Computed values

HISS predicts that monoclinic SrAuSbSe₃ (space group P2₁/m, monoclinic) has a DOS near E_F (about ±0.4 eV) of 0.062 states/eV per atom.
HSE06 gives In substituting for Hg in HgF2 (space group Fm-3m) (1 in 16) (remark: doubtful: it includes the strain energy of another functional's geometry) a substitutional energy of -3.56 eV.
r2SCAN gives a (112̄0)-oriented trigonal Hg₂ZnSe₃ surface (space group P3m1, trigonal) (10.5 Å film) a ⟨d_NN⟩ of 2.525 Å, a distance between the top and bottom atomic planes of the slab of 9.167 Å and a shortest interatomic distance of 2.393 Å.
rVV10 predicts that a sheet of trigonal SbSe₂ (space group P3̄m1, trigonal) (2 layers) has a DOS near E_F (about ±0.2 eV) of 0.613 states/eV per atom.
LDA predicts that a sheet of monoclinic Sc₂STe₂ (space group Cm, monoclinic) (2 layers) (remark: doubtful: the k-points may have missed a band edge, or a crossing of bands) has an ionisation energy of 5.19 eV.
SevenNet-l3i5 (machine-learned potential) predicts that tetragonal CsTl₂NbTe₄ (space group I4̄2m, tetragonal) has a ΔE_f of -0.52 eV/atom.
PET-OMat-S (machine-learned potential) gives monoclinic Ni₃Cu₄ (space group C2/m, monoclinic) a polycrystalline shear modulus in the Voigt-Reuss-Hill approximation of 71.51 GPa, an E_Hill of 188.4 GPa, a Poisson's ratio (Voigt–Reuss–Hill average) of 0.318, an isotropic aggregate V_P of 5.431 km/s, a v_t (polycrystal) of 2.808 km/s and a θ_D from elastic constants of 417.7 K.
PBEsol predicts that a (100) film of FeIr₂Pt (about 8 Å thick, with Ru for the outermost Fe) has a DOS near E_F (about ±0.2 eV) of 1.274 states/eV per atom, a spin polarization near the Fermi level of -9.27 % and a largest atomic spin magnetic moment of 2.712 μ_B.
HSE06 gives Br(O) (site 3 of 4) in monoclinic CaAl₂O₄ (space group P2₁/m, monoclinic) (1 in 16) a substitutional energy of 7.71 eV.
vdW-DF3-opt2 predicts that a (110)-oriented cubic InNiGe surface (space group F4̄3m, cubic) (10.4 Å film) has a WF of 4.68 eV.
PET-MAD-S 1.6 (machine-learned potential) predicts that bcc Na has a V/N of 37.6 Å3/atom. As measured, Na (Im-3m) has a volume of 37.71 Å³/atom (5 K, diffraction).
r2SCAN+rVV10 gives Te substituting for Ga in wurtzite GaN (space group P63mc) (1 in 18) a substitutional energy of 7.14 eV.
r2SCAN predicts that tetragonal LaIrGeN (space group P4/nmm, tetragonal) has a DOS near E_F (about ±0.2 eV) of 0.287 states/eV per atom.
r2SCAN gives hexagonal TaCrAlC (space group P6₃mc, hexagonal) a lattice parameter a of 2.979 Å, a unit-cell parameter c of 13.20 Å, a ρ of 8.902 g cm⁻³, a ⟨d_NN⟩ of 2.193 Å and a shortest interatomic distance of 1.972 Å.
PET-OMAD-S (machine-learned potential) predicts that orthorhombic Ir₃Rh₃Ti₂ (space group Pmmm, orthorhombic) has a V/N of 13.9 Å3/atom.
PBEsol gives In(Nb) in trigonal NbS (space group P3̄m1, trigonal) (1 in 18) a DOS near E_F (about ±0.4 eV) of 0.582 states/eV per atom.
r2SCAN+D3(BJ) gives a sheet of tetragonal Ta₂Se (space group P4/nmm, tetragonal) (2 layers) a ⟨d_NN⟩ of 2.721 Å, a thickness d from the bottommost to the topmost atom of 17.12 Å and an average spacing between neighboring layers of 9.902 Å.
MACE-MPA-0 (machine-learned potential) predicts that Mn(Cr) (site 2 of 2) in monoclinic CrTiTaC₃ (space group Cm, monoclinic) (1 in 4) (remark: doubtful) has a substitutional energy of 0.74 eV.
PBEsol predicts that orthorhombic Fr₄RbBr₅ (space group Immm, orthorhombic) has a V/N of 47.6 Å3/atom.
HSE06 gives Cd(Ag) in tetragonal LaY₄Ag (space group P4/mmm, tetragonal) (1 in 4) a DOS near E_F (about ±0.4 eV) of 1.168 states/eV per atom.
PBEsol gives monoclinic Ag₂HgGeS₂Te₂ (space group C2, monoclinic) a lattice parameter a of 13.14 Å, a lattice parameter b of 5.929 Å, a unit-cell parameter c of 5.960 Å, a ρ of 6.390 g cm⁻³, a ⟨d_NN⟩ of 2.451 Å and a β (conventional cell) of 115.2 deg.
vdW-DF3-opt2 predicts that tetragonal Cu₃AlS₄ (space group I4̄2m, tetragonal) has a DOS near E_F (about ±0.4 eV) of 0.604 states/eV per atom.
HSEsol predicts that cubic Ti₄Mn₄Co₄Sn₃Ge (space group P4̄3m, cubic) has a computed E_gap of 0.98 eV.
vdW-DF-cx predicts that a (001)-oriented tetragonal Ba₂MnO₄ surface (space group I4/mmm, tetragonal) (13.1 Å film) (remark: not the ground state) has a DOS near E_F (about ±0.2 eV) of 0.206 states/eV per atom, a spin polarization near the Fermi level of 99.84 % and a largest atomic spin magnetic moment of 2.581 μ_B.